Computed values

HSE06 hybrid DFT run on AlScN2 in P3m1, +3% (0001) biaxial strain finished: calculated minimum vertical band gap = 3.867 eV
SCAN run on Sn2GeSiO8 in Cmm2, +3% (010) biaxial strain finished: calculated minimum vertical band gap = 1.058 eV
HSE03 run on SnGeBi2Te5 in R3m finished: calculated minimum vertical band gap = 0.381 eV
RPBE run on Mg3CdO4, two-dimensional structure finished: calculated minimum vertical band gap = 2.502 eV
HSE06@PBE run on SnGeSi2O8 in Pm finished: calculated minimum vertical band gap = 3.926 eV
GW (G0W0 from PBE) run on HfTiO4 in I-4m2, +1.2% biaxial strain in the (001) plane finished: calculated minimum vertical band gap = 4.191 eV
DFT-LDA run on rutile HfO2, +1.6% (001) biaxial strain, out-of-plane dimension fixed finished: calculated minimum vertical band gap = 3.841 eV; vs measured: unstrained HfO2 (phase not stated): smallest direct gap 5.9 eV
PBEsol+D3 run on In2SeS in P63mc, at 4 GPa finished: calculated minimum vertical band gap = 0.831 eV
GLLB-SC run on SnS, two-dimensional structure, uniaxially strained by +3.2% along a shortest lattice vector (remark: doubtful: the k-points may have missed a band edge, or a crossing of bands) finished: calculated minimum vertical band gap = 2.184 eV
GLLB-SC run on InSc3O6 in Pm, at 2 GPa finished: calculated minimum vertical band gap = 5.386 eV
GW (G0W0 from PBE) run on NbYO4 in P-4m2 finished: calculated minimum vertical band gap = 3.162 eV; vs measured: NbYO4 (C2/c): band gap 4.1 eV (powder, absorption edge and luminescence excitation)
r2SCANh run on Si5Ge3 in P-43m, under uniaxial strain of -2.25% in the [110] direction finished: calculated minimum vertical band gap = 0.886 eV
PBE+D2 run on AlGaPSb in R3m finished: calculated minimum vertical band gap = 0.418 eV
HSE06 hybrid DFT run on TiZnO3 in C2/m finished: calculated minimum vertical band gap = 5.285 eV; vs measured: TiZnO3 (R-3): band gap 3.06 eV
HSE06@PBE run on Hg4GeS6 in Cc, -0.75% (001) biaxial strain finished: calculated minimum vertical band gap = 1.119 eV
SCAN run on TiZrBa2O6 in Fm-3m, under uniaxial strain of -3.6% in the [001] direction finished: calculated minimum vertical band gap = 2.748 eV
HSE06@PBE run on CdPb3O4, sheet finished: calculated minimum vertical band gap = 2.734 eV
PBE0 run on Cu4Cl3Br in P3m1 finished: calculated minimum vertical band gap = 2.288 eV
DFT (PBE) run on ZrGeSiN4 in Cm finished: calculated minimum vertical band gap = 0.298 eV
r2SCAN+rVV10 run on NbScPb2O6 in P4/mmm, in the unit cell of Ba2ScNbO6 finished: calculated minimum vertical band gap = 1.864 eV; vs measured: unstrained NbScPb2O6 (alloy, Pm-3m): band gap 3.2 eV (optical absorption edge)
DFT (PBE) run on Al6N5P in Cm finished: calculated minimum vertical band gap = 0.698 eV
DFT (PBE) run on Zn2SnGeO6 in R3, +1.5% biaxial strain in the (0001) plane, other dimensions held finished: calculated minimum vertical band gap = 0.989 eV
HSE06@PBE run on SnGe2Si3N8 in Pm, -2.4% (010) biaxial strain finished: calculated minimum vertical band gap = 3.972 eV
HSE06@PBE run on SnGeSe2 in Pmc21, +0.5% biaxial strain in the (001) plane finished: calculated minimum vertical band gap = 1.400 eV
r2SCAN meta-GGA run on TaScBa2O6 in Pmm2 finished: calculated minimum vertical band gap = 1.882 eV; vs measured: TaScBa2O6 (Fm-3m): band gap 4.66 eV (powder, diffuse reflectance)
PBE0@PBE run on BiSbTe3, two-dimensional structure, biaxial in-plane strain ε = +0.5% finished: calculated minimum vertical band gap = 1.938 eV
HSE06 hybrid DFT run on SnPb4Se5 in I4/mmm, -2% (001) biaxial strain finished: calculated minimum vertical band gap = 0.269 eV
r2SCAN meta-GGA run on Al3In2NP4 in R3m, at 6 GPa (remark: doubtful: the gap is so narrow that the bands may be crossed or inverted) finished: calculated minimum vertical band gap = 0.032 eV
LAK run on Pb2SSe, two-dimensional structure finished: calculated minimum vertical band gap = 1.924 eV
GW (G0W0 from PBE) run on AlScBN3 in P3m1, in the unit cell of GaAlBN3 finished: calculated minimum vertical band gap = 4.149 eV
DFT-LDA run on Sn2CO2 in I-4m2 finished: calculated minimum vertical band gap = 0.263 eV
HSE06@PBE run on alpha-quartz SiO2 in P3221, under uniaxial strain of +2% in the [0001] direction finished: calculated minimum vertical band gap = 7.912 eV; vs measured: unstrained SiO2 (P42/mnm): optical gap 8.75 eV (single crystal, 290 K, optical absorption threshold)